Computed values

Formula	Space group	Case	Theory	Remark	Result	observed
(110)-oriented Al2NiRh surface	P4/mmm, tetragonal	8.3 Å film	GGA-PBEsol	-	average nearest-neighbor distance ⟨dNN⟩ 2.467 Å; film thickness measured between the outermost atomic centers 6.381 Å; shortest nearest-neighbor distance 2.392 Å	-
TaNbP2	Pc	Te substituting for P (site 2 of 2), 1 in 16	r²SCAN	-	a 4.747 Å; b 4.749 Å; cell length c 6.209 Å; mean distance between the dopant and its 6 nearest neighbours 2.675 Å; per-atom volume change ΔV/V0 2.064 %	-
(100)-oriented Al2Ga3Sb5 surface	Imm2, orthorhombic	8.7 Å film	HSE	-	E_vac − E_CBM 3.8 eV	-
SnNbS4	P-3m1, trigonal	Ga-on-Sn substitution, 1 in 4	optB88-vdW	-	D(E) averaged from about 0.4 eV below to about 0.4 eV above EF 0.468 states/eV per atom	-
B1 SiC	-	-	PET-OMat-S (machine-learned potential)	-	enthalpy of formation 0.5 eV atom⁻¹	SiC (3C, F-43m): formation enthalpy = -62.7 kJ/mol, or -0.325 eV/atom (298 K)
B3PSb2	P3m1, trigonal	S-on-Sb substitution (site 1 of 2), under +1% of biaxial strain in the (0001) plane ({111} on the underlying cubic axes), 1 in 8	r2SCAN+rVV10	-	calculated maximum bandgap in the neighbourhood of the Fermi energy 0.465 eV; calculated HOMO-LUMO energy gap ΔEHL 0.000 eV	-
(10-10)-oriented Al3ScO6 surface	P-3m1, trigonal	5.4 Å film	GGA-PBE	-	E_vac − E_CBM 3.4 eV	-
AlInO3	R-3c, rhombohedral	-	GGA-PBE	-	direction-averaged hole mass mh (harmonic mean) 1.722 m_e	-
Hg4SeS3	P-43m	-	HSE	-	calculated E_gap 0.3 eV	-
BaO2	Immm, orthorhombic	under -1.6% of biaxial strain in the (100) plane	LAK	-	calculated maximum bandgap in the neighbourhood of the Fermi energy 2.720 eV; calculated HOMO-LUMO energy gap ΔEHL 2.720 eV	-
ZrHf3O8	Amm2, orthorhombic	neutral missing O atom (site 4 of 6), 24-atom cell	HSEsol	-	calculated maximum bandgap in the neighbourhood of the Fermi energy 3.307 eV; calculated HOMO-LUMO energy gap ΔEHL 2.125 eV	-
antifluorite K2Se	Fm-3m, cubic	-	GGA-PBE	doubtful: it includes the strain energy of another functional's geometry	enthalpy of formation -1.1 eV atom⁻¹	formation enthalpy = -372.6 kJ/mol
(110)-oriented IrCoHfSi2 surface	Cmme, orthorhombic	9.5 Å film	GGA-PBEsol	-	WF 4.8 eV	-
MoWS4	Pmma, orthorhombic	atomically thin sheet, 2 layers	rev-vdW-DF2	-	valence band maximum below the vacuum level 5.6 eV	-
TaS2	R-3m, rhombohedral	atomically thin sheet, 1 layer	GGA-PBE	-	WF 5.1 eV	TaS2 (P63/mmc): work function = 5.6 eV
SnHfS4	P3m1, trigonal	Cl-on-S substitution (site 1 of 4), 1 in 16	PBE+D3(BJ)	-	a 3.625 Å; cell length c 11.69 Å; mean distance between the dopant and its 3 nearest neighbours 2.655 Å; per-atom volume change ΔV/V0 -0.308 %	-
SiO2	P6322, hexagonal	neutral missing O atom (site 2 of 2), 36-atom cell, Si-rich	GGA-PBEsol	doubtful: it includes the strain energy of another functional's geometry	E_form 1.2 eV	-
(110)-oriented CoFeCrSi surface	F-43m, cubic	4.0 Å film	GGA-PBE	-	average nearest-neighbor distance ⟨dNN⟩ 2.360 Å; film thickness measured between the outermost atomic centers 2.226 Å; shortest nearest-neighbor distance 2.335 Å	-
(001)-oriented PdTh surface	Pnma, orthorhombic	5.8 Å film	r²SCAN	-	D(E) averaged from about 0.2 eV below to about 0.2 eV above EF 1.373 states/eV per atom	-
Ga5AlAs6	P1	neutral As-on-Ga antisite (site 3 of 5), 24-atom cell	GGA-PBEsol	-	average nearest-neighbor outward relaxation at the defect site 0.084 Å; maximum displacement of a host atom from its unrelaxed position 0.123 Å	-
GaBi	P4/nmm	-	BLYP	doubtful: it includes the strain energy of another functional's geometry	enthalpy of formation 0.1 eV atom⁻¹	-
Ga3AlSb4	Cm	(010) surface, 8.7 Å film	PBE+D4	-	E_vac − E_CBM 4.0 eV	-
Ga2InAsSb2	P3m1, trigonal	-	r²SCAN	doubtful: it includes the strain energy of another functional's geometry	enthalpy of formation -0.2 eV atom⁻¹	-
Al4AsPSb2	Pm, monoclinic	-	PW91	-	calculated E_gap 0.8 eV	-
Na3As-type Rb3As	P63/mmc	-	PET-OMat-S (machine-learned potential)	-	cell volume per atom 45 Å³ per atom	-
(001)-oriented PbSO3 surface	Pnma, orthorhombic	13.5 Å film	SevenNet-l3i5 (machine-learned potential)	-	surface energy 0.2 J/m²	-
Sc2InGaN4	P21/m	Pb substituting for Ga, 1 in 4	GGA-PBEsol	-	substitution energy 3.5 eV	-
(010)-oriented TiZrC2 surface	Pmmn, orthorhombic	4.6 Å film	GGA-PBE	-	surface energy 1.6 J/m²	-
Bi2Sb2SeTe5	P2/m, monoclinic	atomically thin sheet, 1 layer	PBE+D3(BJ)	-	valence band maximum below the vacuum level 5.1 eV	-
WSeTe	P-3m1, trigonal	-	HSE06@PBE	-	calculated minimum direct energy gap 1.719 eV	-
ScVSe2Te2	P-6m2	P substituting for Se, 1 in 8	PBE+D3(BJ)	-	substitution energy 0.9 eV	-
NiAgCu2	P21/m	(010) surface, 5.3 Å film	GGA-PBEsol	-	surface energy 1.7 J/m²	-